Experimentally, YVO3 (Pnma) has a volume of 11.14 Å³/atom (diffraction). PET-OMat-S (machine-learned potential) gives YVO3 in Pnma a V/N of 11.7 Å3/atom.

MACE-MPA-0 (machine-learned potential) gives monoclinic InO<sub>4</sub>Ru in P2/c (remark: not the ground state) a V/N of 12.1 Å3/atom.

DFT-r2SCAN predicts that orthorhombic NiPtSi<sub>3</sub>V in I2<sub>1</sub>2<sub>1</sub>2<sub>1</sub> has a V/N of 14.7 Å3/atom.

DFT-PBEsol gives Fe4CoAl2 in R-3m a V/N of 11.2 Å3/atom.

PET-OMat-S (machine-learned potential) predicts that tetragonal ordered Hf<sub>0.2</sub>Ti<sub>0.8</sub>Zn in P4/mmm has a V/N of 16.1 Å3/atom.

DFT-HSE06 predicts that monoclinic NbTi<sub>5</sub> in P2/m has a V/N of 17.4 Å3/atom.

DFT (LDA) predicts that monoclinic ordered HMg<sub>0.5</sub>Hg<sub>0.5</sub>OF in Pm has a V/N of 10.0 Å3/atom.

DFT-PBEsol gives FePtMn2Ni4 in Amm2 a V/N of 11.7 Å3/atom.

DFT-PBEsol gives monoclinic CoPd<sub>3</sub> in C2/m a V/N of 13.7 Å3/atom.

DFT (LDA) predicts that hexagonal In<sub>3</sub>Pd<sub>2</sub>PtTi<sub>3</sub> in P-62m (remark: doubtful) has a V/N of 16.6 Å3/atom.

HSEsol+SOC predicts that Sc6Te3S2 in C2 has a V/N of 22.5 Å3/atom.

DFT-PBEsol gives orthorhombic GaInPd<sub>4</sub>ScZn in Immm a V/N of 15.5 Å3/atom.